DFT results

## L12 CrPt3 (Pm-3m)
LAK results
mean atomic volume: 15.5 A^3/atom
experiment: volume 14.52 Å³/atom (diffraction)